Computed values

| compound | space group | case | method | remark | result | measured |
|---|---|---|---|---|---|---|
| (110) Mo4W2Ta surface | I4mm, No. 107 | 6.7 Å film | EAM (force field) | - | specific surface energy 2.25 J m-2 | - |
| In4Ga4SSe7 | P1 | neutral S-on-Se antisite (site 1 of 7), 32-atom cell, from the pure elements | r²SCAN+rVV10 | doubtful: it includes the strain energy of another functional's geometry | E_f -0.13 eV | - |
| FeTaZr2 | P4mm, No. 99 | - | PET-OMat-S (machine-learned potential) | without LO-TO splitting | highest Γ-point phonon frequency 190 cm-1 | - |
| InAl2B3P3Sb3 | P31m, No. 157 | - | r²SCAN | - | bulk modulus B_0 87 GPa | - |
| (001) Al6Ni2Co3Rh surface | C2/m, No. 12 | 12.2 Å film | HSEsol | doubtful | work function 4.86 eV | - |
| Y4Rh2Au | R-3m | (10-11) surface, 4.1 Å film | r²SCAN+SOC | doubtful: it includes the strain energy of another functional's geometry | specific surface energy 1.10 J m-2 | - |
| Cr9CoIr2 | Immm | - | rMS-RPBEl | - | volume 11.8 Å³ per atom | - |
| ZnCaGe | P-6m2, No. 187 | V_{Zn}[0] defect (site 1 of 2), 36-atom cell | HSE06 | doubtful: the average over energy may be far from the value at the Fermi level itself, and can even change the other way | density of electronic states g(E) within roughly 0.4 eV on either side of the Fermi level 0.193 states/eV per atom | - |
| In2Zr9Sc | P4/mmm, No. 123 | - | PBEsol | - | density of electronic states g(E) within roughly 0.4 eV on either side of the Fermi level 1.108 states/eV per atom | - |
| TiHoGe | P4/nmm, No. 129 | - | WC | - | magnetic moment per atom 1.27 μ_B/atom | - |
| Cd2HfSnO6 | R3 | neutral O vacancy (site 2 of 2), 30-atom cell, from the pure elements | MACE-MPA-0 (machine-learned potential) | doubtful: a label or description may not fit the structure that was computed | E_f 4.06 eV | - |
| Ru5Nb3Ti2 | - | (100)-oriented film, about 13 Å thick ({211} on the underlying cubic axes), with Al for the outermost Ru | HISS | - | calculated VBM–CBM gap 0.00 eV | - |
| Ta2WMoSe8 | P3m1 | Sb substituting for Ta (site 2 of 2), 1 in 6 | MACE-MPA-0 (machine-learned potential) | doubtful: it includes the strain energy of another functional's geometry | ΔE_sub 3.46 eV | - |
| Al5Mo | P6_322, No. 182 | Li_{Al} defect (site 2 of 3), 10% Li | r²SCAN+D3(BJ) | - | density of electronic states g(E) within roughly 0.4 eV on either side of the Fermi level 0.472 states/eV per atom | - |
| Co7Fe2Zr2Hf | C2, No. 5 | - | PBEsol | - | heat of formation -0.28 eV atom⁻¹ | - |
| Mo3ReS4Se4 | Imm2 | W substituting for Mo (next to 4 S and 2 Se), 1 in 6 | MS0 | doubtful: the average over energy may be far from the value at the Fermi level itself, and can even change the other way | density of electronic states g(E) within roughly 0.4 eV on either side of the Fermi level 0.230 states/eV per atom | - |
| MgPtPd4 | Cmmm | (010) surface, 17.4 Å film | HSE06 | - | density of electronic states g(E) within roughly 0.2 eV on either side of the Fermi level 0.701 states/eV per atom | - |
| Ag2CuSiS4 | I-4 | neutral Cu vacancy, 32-atom cell, from the pure elements | PBEsol | - | E_f 1.35 eV | - |
| ordered In0.75Ga0.25P | Pm, No. 6 | - | EV93 | - | calculated largest eigenvalue gap in the neighborhood of the Fermi level 1.193 eV; calculated energy gap between occupied and unoccupied states 1.193 eV | In0.75Ga0.25P (P63mc): band gap 1.6 eV (nanostructure, 10 K, photoluminescence assigned to band-to-band emission) |
| RhCs4O4 | C2/m, No. 12 | - | PBEsol | - | minimum optical phonon frequency ω_min at the Γ point (imaginary modes negative) 55.70 cm-1 | - |
| (110) RhNbZr2 surface | P4/mmm, No. 123 | 7.0 Å film | r²SCAN+SOC | - | calculated VBM–CBM gap 0.00 eV | - |
| Mo2WSe6 | - | Mo_{Se}[0] defect (next to 2 Mo and 1 W) in a sheet, 27-atom cell | HSE06 | - | calculated energy gap between occupied and unoccupied states 1.306 eV; net μ_spin per cell 2 Bohr magnetons; highest spin magnetic moment among all atomic sites 1.992 Bohr magnetons | - |
| ZnAgCaSi2 | I-4m2, No. 119 | Ag_{i}[0] defect, 25-atom cell, from the pure elements | LDA | doubtful: it includes the strain energy of another functional's geometry | E_f 1.92 eV | - |
| AgCuIn4 | Cccm | Ni substituting for Cu, 1 in 6 | PET-OMat-S (machine-learned potential) | - | ΔE_sub -0.25 eV | - |
| IrGe4 | Ccce | (001) surface, 5.7 Å film | optB88-vdW | doubtful: it includes the strain energy of another functional's geometry | specific surface energy 1.00 J m-2 | - |
| Zn5Au2Ir | C2/m, No. 12 | V_{Au}[0] defect, 32-atom cell | r²SCAN | - | average outward displacement of the defect's nearest neighbors -0.068 Å; maximum host-atom displacement 0.099 Å | - |
| VCa3N3 | Cmcm, No. 63 | Sn_{V} defect, 1 in 4 | PBEsol+DMFT | - | largest lasting magnetic moment of any d shell in the paramagnetic regime 0.264 Bohr magnetons; largest equal-time local magnetic moment of any d shell 1.579 Bohr magnetons | - |
| (010) Bi2S2Se surface | Immm, No. 71 | 13.8 Å film | HSE06 | - | E_vac − E_VBM 5.67 eV | - |
| (11-20) niobium gallium carbide surface | R-3m, No. 166 | 4.7 Å film | PBEsol | - | density of electronic states g(E) within roughly 0.2 eV on either side of the Fermi level 0.730 states/eV per atom | - |
| Sr2FeNbO6 | Fm-3m | - | TASK | not the ground state | highest spin magnetic moment among all atomic sites 4.243 Bohr magnetons | - |
| (110) CuAu2Pd2 surface | C2/m, No. 12 | 3.5 Å film | HSE06 | - | calculated VBM–CBM gap 0.00 eV | - |
| D019 InTi3 | P6_3/mmc, No. 194 | - | PBEsol+DMFT | - | largest lasting magnetic moment of any d shell in the paramagnetic regime 0.218 Bohr magnetons; largest equal-time local magnetic moment of any d shell 1.687 Bohr magnetons | - |